Computed values

We ran r2SCAN meta-GGA on Ru2Os4Ir (space group P63/mmc) and found that its volume is 13.9 Å³ per atom.

When V2O5 (Pmmn) is measured, the volume is 12.65 Å³/atom (diffraction). When vanadium(V) oxide (space group C2/m, monoclinic) is calculated with r2SCAN+U+rVV10, the volume is 12.5 Å³ per atom.

We ran HSE06+D3 on (OF$_2$)(CF$_4$) (space group Imm2, orthorhombic) and found that its volume is 18.6 Å³ per atom.

When LiMgNbO$_4$ (space group Imma, orthorhombic) is calculated with r2SCANh, the volume is 11.2 Å³ per atom.

When CaPd3O6 (space group Cmmm) is calculated with HSE06 hybrid DFT, the volume is 11.4 Å³ per atom.

We ran r2SCAN meta-GGA on DyMgGa (space group P-62m) and found that its volume is 22.3 Å³ per atom.

When Hf$_7$C$_5$Cl$_4$ (space group P3m1, trigonal) is calculated with r2SCAN meta-GGA, the volume is 16.2 Å³ per atom.

We ran r2SCAN meta-GGA on PtGeO$_4$ (space group P2/m, monoclinic) and found that its volume is 10.1 Å³ per atom.

When FeCo$_2$Be (space group Fm$\bar{3}$m, cubic) is calculated with r2SCAN meta-GGA, the volume is 10.1 Å³ per atom.

We ran r2SCAN meta-GGA on Tl$_2$Ta$_3$NbO$_{11}$ (space group C2/c, monoclinic) and found that its volume is 12.7 Å³ per atom.

We ran BEEF-vdW on Al3BiLa2O9 (space group P-3c1) and found that its volume is 11.2 Å³ per atom.

When Al$_3$CrO$_6$ (space group R3, rhombohedral) is calculated with r2SCAN meta-GGA, the volume is 8.8 Å³ per atom.

When YSc2Zr2N5 (space group C2/m) is calculated with r2SCAN meta-GGA, the volume is 12.3 Å³ per atom.

When ErCoB$_4$ (space group Cmmm, orthorhombic) is calculated with r2SCAN meta-GGA, the volume is 9.3 Å³ per atom.

In the lab, HoAu (Pm-3m) shows a volume of 22.20 Å³/atom (diffraction). We ran r2SCAN meta-GGA on HoAu (space group Cmcm, orthorhombic) and found that its volume is 23.1 Å³ per atom.

We ran r2SCAN meta-GGA on Ti6NbCN6 (space group P63/mmc) and found that its volume is 9.7 Å³ per atom.

We ran vdW-DF-cx on Bi$_2$MgTe$_4$ (space group R$\bar{3}$m, rhombohedral) and found that its volume is 32.4 Å³ per atom.

We ran r2SCAN meta-GGA on ordered Hf$_{0.875}$Zr$_{0.125}$O$_2$ (space group P1, triclinic) and found that its volume is 11.2 Å³ per atom.

We ran r2SCAN meta-GGA on Lu$_2$BeO$_4$ (space group Pnma, orthorhombic) and found that its volume is 12.3 Å³ per atom.

When Sb$_4$SeS$_6$ (space group P2, monoclinic) is calculated with r2SCAN+rVV10, the volume is 26.9 Å³ per atom.

We ran r2SCAN meta-GGA on Pd5SmZn2 (space group I4/mmm) and found that its volume is 15.9 Å³ per atom.

We ran HSE06+D3 on BaTe$_3$O$_8$ (space group P4$_2$/m, tetragonal) and found that its volume is 13.5 Å³ per atom.

We ran r2SCAN+rVV10 on TiSeS (space group P3m1) and found that its volume is 20.8 Å³ per atom.

We ran r2SCANh on Ga$_4$Al$_2$P$_4$S$_3$ (space group Pmn2$_1$, orthorhombic) and found that its volume is 21.0 Å³ per atom.

We ran r2SCAN meta-GGA on Ta$_3$AuAl$_2$C (space group Fd$\bar{3}$m, cubic) and found that its volume is 14.8 Å³ per atom.

We ran r2SCAN meta-GGA on Ni$_3$GaGe$_2$ (space group P6/mmm, hexagonal) and found that its volume is 13.8 Å³ per atom.

When Tl$_2$SrSb$_4$Si$_4$O$_{20}$ (space group Pc, monoclinic) is calculated with r2SCAN+rVV10, the volume is 14.3 Å³ per atom.

We ran r2SCANh on BaMg$_7$Al$_4$Te$_{14}$ (space group Cm, monoclinic) and found that its volume is 34.1 Å³ per atom.

When CuScS2 (P3m1) is measured, the volume is 18.40 Å³/atom (diffraction). When CuScS2 (space group P63mc) is calculated with r2SCAN meta-GGA, the volume is 18.1 Å³ per atom.

Experiment gives YTc2 (P63/mmc) a volume of 18.43 Å³/atom (diffraction). We ran r2SCAN meta-GGA on YTc2 (space group Fd-3m) (no spin) and found that its volume is 18.4 Å³ per atom.

When KMn$_2$FeO$_6$ (space group P$\bar{3}$1m, trigonal) is calculated with r2SCAN+U, the volume is 14.1 Å³ per atom.

When Si$_{15}$C$_{16}$P (space group I$\bar{4}$3m, cubic) is calculated with r2SCAN meta-GGA, the volume is 10.2 Å³ per atom.